{"formula": "tetragonal Pt₂Ge", "sg": "I4/mmm", "xc": "PBEsol", "phonon-limited in-plane resistivity ρab at 300 K [μΩ·cm]": 7.023, "ρph(300 K) along c [μΩ·cm]": 4.596, "dimensionless electron–phonon coupling λel-ph": 0.276, "electron mean free path λ (300 K) [nm]": 23.24}
{"formula": "tetragonal InAl₅", "sg": "P4/mmm", "xc": "r2SCAN", "phonon-limited in-plane resistivity ρab at 300 K [μΩ·cm]": 3.852, "ρph(300 K) along c [μΩ·cm]": 5.003, "dimensionless electron–phonon coupling λel-ph": 0.555, "electron mean free path λ (300 K) [nm]": 14.67}
{"formula": "tetragonal Zr₂Al₃", "sg": "P4/m", "xc": "PBEsol", "phonon-limited in-plane resistivity ρab at 300 K [μΩ·cm]": 31.27, "ρph(300 K) along c [μΩ·cm]": 44.83, "dimensionless electron–phonon coupling λel-ph": 0.335, "electron mean free path λ (300 K) [nm]": 5.702}
{"formula": "B2 RuAl", "case": "-1.2% axial strain in the [001] direction", "experiment": "unstrained RuAl (Pm-3m): resistivity 14.3 μΩ cm (polycrystal, 300 K, van der Pauw)", "xc": "PBEsol", "phonon-limited in-plane resistivity ρab at 300 K [μΩ·cm]": 6.513, "ρph(300 K) along c [μΩ·cm]": 6.446, "dimensionless electron–phonon coupling λel-ph": 0.357, "electron mean free path λ (300 K) [nm]": 9.088}
{"formula": "HfTiMoCu", "sg": "P4mm", "xc": "r2SCAN", "phonon-limited in-plane resistivity ρab at 300 K [μΩ·cm]": 30.24, "ρph(300 K) along c [μΩ·cm]": 30.18, "dimensionless electron–phonon coupling λel-ph": 0.623, "electron mean free path λ (300 K) [nm]": 3.455}
{"formula": "hexagonal Ti₄Al₃", "sg": "P6/mmm", "xc": "r2SCAN", "phonon-limited in-plane resistivity ρab at 300 K [μΩ·cm]": 32.04, "ρph(300 K) along c [μΩ·cm]": 15.22, "dimensionless electron–phonon coupling λel-ph": 0.249, "electron mean free path λ (300 K) [nm]": 8.075}
{"formula": "tetragonal AuCu", "sg": "I4₁/amd", "experiment": "AuCu (Fm-3m): resistivity 14 μΩ cm (atomically disordered)", "xc": "PBEsol", "phonon-limited in-plane resistivity ρab at 300 K [μΩ·cm]": 3.174, "ρph(300 K) along c [μΩ·cm]": 2.605, "dimensionless electron–phonon coupling λel-ph": 0.168, "electron mean free path λ (300 K) [nm]": 29.59}
{"formula": "TaMoCo6", "sg": "P-6m2", "xc": "r2SCAN", "phonon-limited in-plane resistivity ρab at 300 K [μΩ·cm]": 20.09, "ρph(300 K) along c [μΩ·cm]": 12.82, "dimensionless electron–phonon coupling λel-ph": 0.247, "electron mean free path λ (300 K) [nm]": 7.952}
{"formula": "LaRuSn3", "sg": "I4mm", "xc": "r2SCAN", "phonon-limited in-plane resistivity ρab at 300 K [μΩ·cm]": 37.34, "ρph(300 K) along c [μΩ·cm]": 19.24, "dimensionless electron–phonon coupling λel-ph": 0.300, "electron mean free path λ (300 K) [nm]": 8.412}
{"formula": "TiN", "sg": "P63/mmc", "case": "started as wurtzite", "experiment": "TiN (Fm-3m): resistivity 25 μΩ cm (bulk); TiN (face-centred cubic, Fm-3m): resistivity 25 μΩ cm (298 K)", "xc": "r2SCAN", "phonon-limited in-plane resistivity ρab at 300 K [μΩ·cm]": 24.34, "ρph(300 K) along c [μΩ·cm]": 12.76, "dimensionless electron–phonon coupling λel-ph": 0.723, "electron mean free path λ (300 K) [nm]": 5.131}
{"formula": "rhombohedral Zn₂InN", "sg": "R-3m", "xc": "r2SCAN", "phonon-limited in-plane resistivity ρab at 300 K [μΩ·cm]": 32.31, "ρph(300 K) along c [μΩ·cm]": 80.30, "dimensionless electron–phonon coupling λel-ph": 0.790, "electron mean free path λ (300 K) [nm]": 5.313}
{"formula": "tetragonal Zr₂CB", "sg": "P4mm", "xc": "r2SCAN", "phonon-limited in-plane resistivity ρab at 300 K [μΩ·cm]": 9.967, "ρph(300 K) along c [μΩ·cm]": 27.25, "dimensionless electron–phonon coupling λel-ph": 0.322, "electron mean free path λ (300 K) [nm]": 11.17}
{"formula": "tetragonal PtCu₅", "sg": "P4/mmm", "xc": "PBEsol", "phonon-limited in-plane resistivity ρab at 300 K [μΩ·cm]": 3.386, "ρph(300 K) along c [μΩ·cm]": 3.326, "dimensionless electron–phonon coupling λel-ph": 0.152, "electron mean free path λ (300 K) [nm]": 26.60}
{"formula": "fcc Au", "case": "-1.5% (111) biaxial strain", "experiment": "unstrained Au (Fm-3m): resistivity 2.2 μΩ cm (bulk value), electron–phonon coupling constant 0.13 (femtosecond pump-probe reflectivity); unstrained Au (fcc, Fm-3m): resistivity 2.22 μΩ cm", "xc": "r2SCAN", "remark": "doubtful: the k-mesh, or the interpolation on it, may be too coarse", "phonon-limited in-plane resistivity ρab at 300 K [μΩ·cm]": 2.592, "ρph(300 K) along c [μΩ·cm]": 3.007, "dimensionless electron–phonon coupling λel-ph": 0.203, "electron mean free path λ (300 K) [nm]": 32.36}
{"formula": "Y3IrNi2Al3", "sg": "P-62m", "case": "on the lattice of Y3IrPd2Al3", "xc": "PBEsol", "phonon-limited in-plane resistivity ρab at 300 K [μΩ·cm]": 94.80, "ρph(300 K) along c [μΩ·cm]": 33.09, "dimensionless electron–phonon coupling λel-ph": 0.591, "electron mean free path λ (300 K) [nm]": 2.959}
{"formula": "TaCo2P2", "sg": "P-3m1", "case": "on the lattice of ZrCo2P2", "xc": "r2SCAN", "phonon-limited in-plane resistivity ρab at 300 K [μΩ·cm]": 33.64, "ρph(300 K) along c [μΩ·cm]": 24.82, "dimensionless electron–phonon coupling λel-ph": 0.407, "electron mean free path λ (300 K) [nm]": 4.898}